Simulation summary

ordered MgSe$_{0.5}$Te$_{0.5}$ [P4/mmm]; HSE06 hybrid DFT; calculated energy gap: 1.42 eV
Nb2Mo4IrPt [Pmmm]; DFT-LDA; calculated energy gap: 0.00 eV
Sn2O3 [C2/m], -2% biaxial strain in the (001) plane; DFT-LDA (remark: doubtful: the k-points may have missed a band edge, or a crossing of bands); calculated energy gap: 0.56 eV
In$_2$CdGeAs$_4$ [I$\bar{4}$2m]; HSE06 hybrid DFT; calculated energy gap: 0.43 eV
InAl3P4 [Pmm2]; HISS; calculated energy gap: 2.45 eV
I$_4$BrF$_3$ [Imm2]; rVV10; calculated energy gap: 0.33 eV
GaAlAsBi [Pmc2$_1$], lattice parameters set to GaAlAsSb values; HSE06 hybrid DFT; calculated energy gap: 0.38 eV
ZnSiAs$_2$ (zinc silicon diarsenide) [R3m], biaxially strained by +2% in the (11$\bar{2}$0) plane, cell otherwise fixed; SG4; calculated energy gap: 0.00 eV [measured: unstrained ZnSiAs2 (I-42d): band gap 1.7 eV]